Computed values

Formula, Space group, Case, Method, Remark, Result, observed
InGa2AlSb4, Pmm2, "-1.5% uniaxial strain along [100], other dimensions held", r²SCAN, -, mean nearest-neighbour (NN) spacing 2.673 Å; smallest first-neighbour distance of indium 2.789 Å; largest In–ligand distance in the first coordination shell 2.792 Å, -
cubic AgCuPdBi, F-43m, -, WC, -, frequency of the lowest Γ-point optical mode (negative values denote imaginary frequencies) 93.00 cm⁻¹, -
rock-salt RbCl, -, -, GGA-PBEsol, -, mean electronic dielectric constant ε_∞ 2.394, "electronic permittivity 2.19 (NaCl structure, square of refractive index)"
trigonal SnSi2CGe2, P3m1, -, GGA-PBEsol, -, E_form 0.26 eV/atom, -
zinc-blende SiGe, F-43m, -, DFT-LDA, -, volume 20.8 A^3/atom, -
rhombohedral Ga2InN3, R3, +1.6% uniaxial deformation along [0001], WC, -, computed bandgap 0.72 eV, -
rhombohedral MnZrO3, R-3, -, SevenNet-0 (machine-learned potential), -, volume 12.8 A^3/atom, -
wurtzite MgO, -, +2% isotropic strain within the (10-10) plane, PBE+D3(BJ), -, computed bandgap 3.38 eV, unstrained MgO (Fm-3m): band gap 7.8 eV
BiSbN2F2, -, "sheet, on the lattice of BiAsN2F2", PBE+D3, -, VBM depth below vacuum 5.97 eV, -
rhombohedral MgZn3Se4, R-3m, -, GGA-PBE, -, E_form -0.60 eV/atom, -
hexagonal CdGeAs4P2, P-6m2, pressure: 12 GPa, LAK, -, computed bandgap 0.00 eV, -
monoclinic Pt3Ga2Sb2, C2/m, -, PET-OMat-S (machine-learned potential), without LO-TO splitting, highest optical phonon frequency at Γ 193 cm⁻¹, -
hexagonal MoSeTe, P-6m2, +1% isotropic strain within the (0001) plane, PBE+D3(BJ), -, computed bandgap 0.50 eV, -
rhombohedral La4S3Te3, R3m, -, PBE+D3(BJ), -, second-order elastic constant C13 20.47 GPa; second-order elastic constant C33 35.14 GPa; second-order elastic constant C44 8.20 GPa; Poisson's ratio from the Hill-averaged bulk and shear moduli 0.318, -
InSe, -, isolated sheet, GLLB-SC, -, harmonic mean of the directional hole effective masses 0.703 m_e, -
rhombohedral Hf2Ti3N5, R-3m, -1% isotropic strain within the (0001) plane, GGA-PBE, -, "density of states within about 0.2 eV of the Fermi energy 0.388 states/eV per atom; E_strained − E_unstrained 3.416 meV per atom; average in-plane normal stress (+ tensile, − compressive) -5.041 GPa", -
CoNiCu2, Pmm2, +1.5% uniaxial strain along [001], DFT-LDA, -, computed bandgap 0.00 eV, -
cubic Hg2O, Pn-3m, -, GGA-PBEsol, doubtful, density of states within about 0.2 eV of the Fermi energy 0.319 states/eV per atom, -
rock-salt ScN, Fm-3m, +1% isotropic strain within the (001) plane, HSE, -, computed bandgap 0.90 eV, "unstrained ScN (rock salt, Fm-3m): band gap 1.2 eV (ARPES)"
orthorhombic ScPb2TaO6, Amm2, -, SevenNet-0+D3(BJ) (machine-learned potential), -, incompressibility 112 GPa, -
CuAu-I ordered InGaAs2, P-4m2, -, revPBE, doubtful, Hill shear modulus 29.34 GPa; modulus of elasticity (Hill average) 73.59 GPa; second-order elastic constant C11 92.38 GPa; second-order elastic constant C12 20.74 GPa; second-order elastic constant C13 35.80 GPa; second-order elastic constant C33 79.13 GPa, -
cubic K4SnTe4, P-43m, -, GGA-PBE, -, frequency of the lowest Γ-point optical mode (negative values denote imaginary frequencies) 16.49 cm⁻¹, -
trigonal TiNi2Al3, P-3m1, -, MACE-MPA-0 (machine-learned potential), -, volume 13.7 A^3/atom, -
SnCd3Se2Te2, C2/m, "+2% biaxial strain in the (001) plane, other dimensions held", GGA-PBEsol, -, mean nearest-neighbour (NN) spacing 2.867 Å; smallest first-neighbour distance of tin 2.960 Å; largest Sn–ligand distance in the first coordination shell 3.113 Å, -
tetragonal Pb2HfRuO6, P4/mmm, -, GGA-PBEsol, -, computed bandgap 0.00 eV, -
tetragonal Sr2AlNbO6, P4/mmm, +1.6% biaxial (001) strain at constant perpendicular cell length, optB88-vdW, -, computed bandgap 0.38 eV, -
Ni2AgSn, Fm-3m, -, r²SCAN, -, density of states within about 0.2 eV of the Fermi energy 0.551 states/eV per atom; avg. Fermi velocity v_F 6.415 10⁵ m/s, -
ZrO2, P42/nmc, -0.8% biaxial strain in the (001) plane, PBE0@PBE, -, computed smallest direct gap 6.961 eV, "ZrO2 (tetragonal, P42/nmc): smallest direct gap 5.87 eV (film, nanostructure, 5 nm layers in Al2O3 nanolaminate, Al2O3 absorption subtracted, optical transmission and reflection)"
CrMn2GaN, P4/mmm, P4/mmm order with 67% unlike pairs, DFT-LDA, -, density of states within about 0.4 eV of the Fermi energy 1.004 states/eV per atom; spin polarization near E_F 9.00 %; largest local magnetic moment (spin contribution) 0.802 Bohr magnetons; total-energy difference E − E(ordered Pmm2) 4.289 meV per atom, -
stibiocolumbite (SbNbO4), -, -, r²SCAN, -, largest Sb–ligand distance in the first coordination shell 2.532 Å, -
tetragonal HfCoB2, I-4m2, -, GGA-PBEsol, -, theoretical density 10.53 g/cm³; mean nearest-neighbour (NN) spacing 2.002 Å; unit cell dimension a 3.121 Å; unit-cell parameter c 16.78 Å; mean Hf-site bond distance (CN = 7) 2.499 Å, -
lautite (CuAsS), -, -1% isotropic strain within the (010) plane, r²SCAN, -, volume 19.1 A^3/atom, "unstrained CuAsS (Pnma): volume 19.35 Å³/atom (298 K, diffraction)"